Compound; Symmetry; Case; Functional; Remark; Result; measured
Zr3HfO8; #38; -; PBEsol; -; "lattice constant a 3.579 Å; lattice constant b 7.155 Å; lattice constant c 10.33 Å; density 7.285 g/cm³; mean distance to the nearest neighbour 2.071 Å; shortest distance from Hf to its first shell of neighbours 2.061 Å"; -
Ge2SiN4; #6; [010] axis strained uniaxially by -2%; LDA; -; "energy relative to the unstrained cell 6.370 meV/atom; uniaxial stress, positive in tension -8.904 GPa"; -
MoZrTi2S8; #12; -; PBEsol; -; mean distance from the Zr site to its 6 nearest neighbours 2.524 Å; -
B2 MoW; -; -; PET-MAD-S 1.6 (machine-learned potential); -; volume 15.9 Å³ per atom; -
MnZrSi2; #31; -; PBEsol; -; formation energy -0.64 eV per atom; -
LaSb2FeO6; #146; -; PBEsol; doubtful; lattice constant c 14.25 Å; -
InBNP; #156; -; PBEsol; -; lowest optical phonon at the zone centre (negative if imaginary) 126.8 cm⁻¹; -
ZnMgSe2; #115; biaxial ε_∥ = +1%, (100) plane; PBE; -; lowest optical phonon at the zone centre (negative if imaginary) 70.82 cm⁻¹; -
SnWS4; #74; -; PBEsol; -; longest distance from S to its first shell of neighbours 2.636 Å; -
LaThW2B8; Amm2; +1.5% biaxial strain in the (001) plane; LDA; -; density of states within about 0.4 eV of the Fermi level 0.260 states/eV per atom; -
GeSiO4; C2; +4.5% uniaxial strain along [001]; r²SCAN; -; uniaxial stress, positive in tension -0.605 GPa; -
SiGe; #194; -; r²SCAN+rVV10; -; "density of states at the Fermi level 0.329 states/eV per atom; mean Fermi velocity 11.89 10⁵ m/s"; -
AuMg2Ge; #216; -; r²SCAN; -; "density of states within about 0.2 eV of the Fermi level 0.490 states/eV per atom; mean Fermi velocity 8.371 10⁵ m/s"; -
MoTi; #221; -; PBEsol; -; formation energy -0.04 eV per atom; -
SnCuAg2; #156; at a pressure of 8 GPa; r²SCAN; -; "lattice constant a 2.980 Å; lattice constant c 26.27 Å; density 9.811 g/cm³; mean distance to the nearest neighbour 2.695 Å"; -
ZnCd3O4; P-43m; +0.5% biaxial strain in the (111) plane; PBE; -; "lattice constant a 5.018 Å; density 6.133 g/cm³; mean distance to the nearest neighbour 2.096 Å; shortest distance from Zn to its first shell of neighbours 2.015 Å; longest distance from Zn to its first shell of neighbours 2.017 Å; strain normal to the (111) plane -0.522 %"; -
Cs3Sb; #194; -; r²SCAN; -; "density 4.141 g/cm³; mean distance to the nearest neighbour 3.901 Å; lattice constant c 6.364 Å; mean distance from the Sb site to its 6 nearest neighbours 3.901 Å"; Cs3Sb (cubic): density = 4.4 g/cm³
Ta2VC3; #164; -; MACE-MPA-0 (machine-learned potential); -; lowest optical phonon at the zone centre (negative if imaginary) 95.67 cm⁻¹; -
CdCsI2Br; #69; -; PBE+SOC; -; formation energy -1.27 eV per atom; -
NiPtHf2Ge2; #115; biaxial ε_∥ = +1%, (001) plane; PBE; -; volume 18.4 Å³ per atom; -
W2MoO9; #65; uniaxial [001] strain of +3%, laterally clamped; r²SCAN+rVV10; -; calculated band gap 0.49 eV; -
PbGe2SiO8; #5; -; PBE; -; electron effective mass 0.68 electron masses; -
AlFeBi2O6; #146; -; PBE; -; magnetic moment 0.50 μB per atom; -
InAl2N3; Cm; -0.8% biaxial strain in the (100) plane; PBE; doubtful; hole mass (harmonic mean over directions) 1.116 m_e; -
Ge3Si5; R3m; -; HSE06; -; calculated smallest direct gap 1.562 eV; -
ZnMgTi4S8; #216; -; MACE-MPA-0 (machine-learned potential); without LO-TO splitting; highest zone-center phonon 374 cm⁻¹; -
WMoS2Se2; Cm; +0.5% biaxial strain in the (100) plane; PBE0@PBE; -; calculated band gap 1.87 eV; WMoS2Se2 (alloy, P63/mmc): optical gap = 1.74 eV (nanostructure, UV-Vis absorbance)
HfAg5Sn2; Pmm2; +2% biaxial strain in the (100) plane; PBEsol; -; volume 19.1 Å³ per atom; -
GeSe; -; free-standing 2D crystal; SevenNet-0 (machine-learned potential); -; mean in-plane Young's modulus of the sheet 53.21 N/m; -
BaSrHgAs2; P3m1; -; PBEsol; -; "lattice constant a 4.608 Å; lattice constant c 8.151 Å; density 6.375 g/cm³; mean distance to the nearest neighbour 2.987 Å"; -
Tl2SbBi; #123; at a pressure of 6 GPa; r²SCAN+D3(BJ); without LO-TO splitting; highest zone-center phonon 92 cm⁻¹; -
FeCrCl4; #8; biaxial ε_∥ = +1.2%, (001) plane; LDA; -; magnetic moment 1.31 μB per atom; -